Simulation summary

We ran B3PW91 on WMoS4 (P-6m2) (+3% biaxial strain in the (0001) plane, other dimensions held) and found that its theoretical band gap is 1.33 eV. When unstrained WMoS4 (alloy, P63/mmc) is measured, the band gap is 1.4 eV (photoluminescence at ambient conditions). When AlNbO4 (P-1) is calculated with HSE06@PBE, the theoretical band gap is 4.71 eV.